Computed values

[PET-OMAD-S (machine-learned potential)] AlAs3GaIn2P in Cm, no. 8: compression modulus = 62 GPa
[DFT (PBEsol)] Pd4Ni2Ge3 in Amm2: compression modulus = 185 GPa
[PET-MAD-S 1.6 (machine-learned potential)] N4PbSi2 in R3m, no. 160: compression modulus = 163 GPa
[PET-OMat-S (machine-learned potential)] Co3Ni3Sb2 in P4mm, no. 99: compression modulus = 176 GPa
[DFT (PBEsol)] Pb4TeS3 in Pm-3m: compression modulus = 56 GPa
[PET-MAD-S 1.6 (machine-learned potential)] As2In5Sb3 in R3m, no. 160: compression modulus = 48 GPa
[SevenNet-l3i5 (machine-learned potential)] HfZr4Ti2N7 in Cm: compression modulus = 244 GPa
[PET-OMat-S (machine-learned potential)] CrAlB3 in Cm: compression modulus = 212 GPa
[SevenNet-l3i5 (machine-learned potential)] NbO4Ti in P-42_1m, no. 113: compression modulus = 201 GPa
[PET-OMat-S (machine-learned potential)] Au4Pd in C2/m, no. 12: compression modulus = 142 GPa
[r2SCAN meta-GGA] GaSb-I: compression modulus = 50 GPa; vs measured: bulk modulus = 56 GPa (zincblende)
[PET-OMat-S (machine-learned potential)] Na3LiGe8N12 in Cm: compression modulus = 129 GPa
[DFT (PBE)] zinc-blende InP: compression modulus = 60 GPa; vs measured: bulk modulus = 71 GPa (from measured elastic constants)
[PET-OMat-S (machine-learned potential)] L12 PdCu3 in Pm-3m: compression modulus = 155 GPa
[MEAM (force field)] Ti in Fm-3m: compression modulus = 109 GPa; vs measured: Ti (P63/mmc): bulk modulus = 108 GPa (polycrystal, 293 K)
[GFN1-xTB (tight binding)] SiSn in F-43m: compression modulus = 64 GPa
[SevenNet-0 (machine-learned potential)] Li2BaSrF6 in P4/mmm: compression modulus = 68 GPa
[DFT (PBE)] tiemannite (HgSe): compression modulus = 43 GPa; vs measured: bulk modulus = 51.7 GPa (zincblende)
[SevenNet-l3i5 (machine-learned potential)] Al7As3P4 in R3m, no. 160: compression modulus = 79 GPa
[MACE-MPA-0 (machine-learned potential)] WMo2C3 in P-6m2: compression modulus = 406 GPa
[PET-MAD-S 1.6 (machine-learned potential)] Al2AsGa2Sb3 in R3m, no. 160: compression modulus = 55 GPa
[MACE-MPA-0 (machine-learned potential)] W2Co2BAs in Pmn21: compression modulus = 307 GPa
[DFT (PBE)] LaO8Ta2Y in P2, no. 3: compression modulus = 127 GPa
[PET-OMat-S+D3(BJ) (machine-learned potential)] MoS4Sn in P-6m2, no. 187: compression modulus = 52 GPa